Calculated properties

tantalum niobium vanadium carbide (Ta4NbV3C8) (Pmm2, no. 25), Va_Ta⁰ center (site 2 of 3), pure-element reservoirs, 32-atom supercell by HSE (remark: doubtful: it includes the strain energy of another functional's geometry) => E_f 4.83 eV
Rh-Co-Pt compound RhCoPt2 (R-3m, no. 166), (11-20) face, 6.7 Å slab by HSEsol => net magnetic moment μ 1.12 μB per atom
MoIr3 (P63/mmc) by PET-MAD-S 1.6 (machine-learned potential) => V/N 14.5 Å³ per atom; vs lab value: volume = 14.29 Å³/atom (diffraction)
manganese zirconium sulfide (MnZrS3) (P21/m, no. 11) by HLE17 => calculated VBM–CBM gap 0.42 eV
MgCdSeTe (R3m, no. 160) by r²SCAN => V/N 30.8 Å³ per atom
Ca4Zn2Cd2AsP3 (Pm, no. 6) by HSE => enthalpy of mixing ΔH_mix from the P2/m end members Ca2ZnCdP2 and Ca2ZnCdAs2 0.483 meV/atom
Rb2OsF6 (P-3m1), neutral F vacancy, 27-atom cell, from the pure elements by SevenNet-0 (machine-learned potential) => E_f 3.86 eV
PdTa2Te6 (C2/m) by optPBE-vdW (remark: doubtful: it includes the strain energy of another functional's geometry) => heat of formation -0.30 eV atom⁻¹
HfTi2C2N (P3m1, no. 156) by r²SCAN+rVV10+SOC => density of electronic states g(E) within roughly 0.4 eV on either side of the Fermi level 0.208 states/eV per atom
Ca-In compound Ca5In (P-1, no. 2) by HISS => density of electronic states g(E) within roughly 0.4 eV on either side of the Fermi level 0.602 states/eV per atom
rubidium magnesium silver telluride (RbMgAgTe2) (I-4m2, no. 119), (100) face, 6.7 Å slab by HSE => calculated VBM–CBM gap 1.25 eV
niobium germanide (Nb3Ge2) (P4/mbm, no. 127), Ge_Nb⁰ center (6-fold site), 30-atom simulation cell, Ge-rich chemical potentials by HSE (remark: doubtful: it includes the strain energy of another functional's geometry) => E_f 1.92 eV
Ag-Al compound Ag8Al (I4/mmm, no. 139), (100) face, 4.3 Å slab by HSE (remark: doubtful: it includes the strain energy of another functional's geometry) => E_surf 0.93 J/m²
La-Fe-Al compound LaFeAl11 (P-1, no. 2), Al_i⁰ center, pure-element reservoirs, 26-atom supercell by r²SCAN => E_f 2.53 eV
La2VIr4Si3 (P-4m2), Ga substituting for Si (5-fold site), 1 in 9 by PBEsol+DMFT => long-time d-shell moment in the paramagnet (maximum over sites) 0.556 Bohr magnetons, largest equal-time local magnetic moment of any d shell 1.894 Bohr magnetons
magnesium zinc nickel oxide (Mg2ZnNiO4) (Pm, no. 6) by GGA-PBEsol => V/N 11.6 Å³ per atom